Simulation summary

* V3MoP4 (P-6m2): r2SCAN average volume per atom 14 Å^3/atom
* CsRb2KW2O8 (P-3m1, trigonal): r2SCAN net magnetization 0.0 μ_B/atom
* BaPtF6 (R-3), temperature: 300: Boltzmann equation in PET-MAD, on a structure that the potential relaxed and DFT didn't directionally averaged lattice contribution to the thermal conductivity at 300 K (MLFF + BTE) 2.69 W/m·K, κph at 300 K along the most thermally conductive direction, from the BTE using a machine learning potential (MLP) 3.79 W/m·K, lattice contribution to the thermal conductivity at 300 K, minimized over direction (Boltzmann equation, ML interatomic potential) 2.15 W/m·K, κph anisotropy ratio (max/min, 300 K, MLFF + BTE) 1.77, directionally averaged lattice thermal conductivity κL of the isotopically pure crystal at 300 K from the phonon BTE with an ML potential 2.70 W/m·K, average fractional linewidth Γ/ω at T = 300 K from the phonon BTE with an ML potential 2.8 %
* tin(II) monofluorophosphate (Cc, monoclinic): r2SCAN ion-clamped dielectric constant (r²SCAN) 2.72
* BiMg3Br3 (Pm-3m, cubic): r2SCAN+rVV10 density ρ 4.68 g/cc, decomposition energy (negative if stable) 113 meV/atom, cohesion energy 2.87 eV atom⁻¹
* RhIr2 (I4/mmm, tetragonal): PBE ΔEf 0.0 eV atom⁻¹
* Na4AuBi5 (P4/mmm): r2SCAN+rVV10 highest Drude plasma frequency along any direction 7.76 eV, plasma frequency anisotropy (ωp,max − ωp,min) 5.98 eV
* RbInO2 (R-3m, rhombohedral): HSE06 computed minimum direct energy gap 3.80 eV
* cubic SrVO3 (Pm-3m): r2SCAN average volume per atom 11 Å^3/atom [experiment: volume = 11.35 Å³/atom (diffraction)]
* Pd2InSe3 (P-3m1, trigonal): r2SCAN+rVV10, from the optical spectrum intraband plasma frequency 3.18 eV
* ThPt2B2C (I4/mmm, tetragonal): PBEsol with the coupling to phonons γ 12.05 mJ/(mol K²)
* MgAlGe (P4/nmm, tetragonal): r2SCAN+rVV10 average volume per atom 18 Å^3/atom
* CsBi3O5 (R3m): r2SCAN net magnetization 0.0 μ_B/atom
* Fe3Rh2Ge (P-3m1, trigonal): r2SCAN+rVV10 density ρ 9.59 g/cc, decomposition energy (negative if stable) 16 meV/atom, cohesion energy 5.36 eV atom⁻¹, N(EF) 0.33 per eV per atom
* LaSbS (I4/mmm): r2SCAN average volume per atom 27 Å^3/atom
* La2MgSi2Te2 (R-3m, rhombohedral): r2SCAN r2SCAN resistivity of a square wire of width 8 nm at 300 K 48.0 micro-ohm cm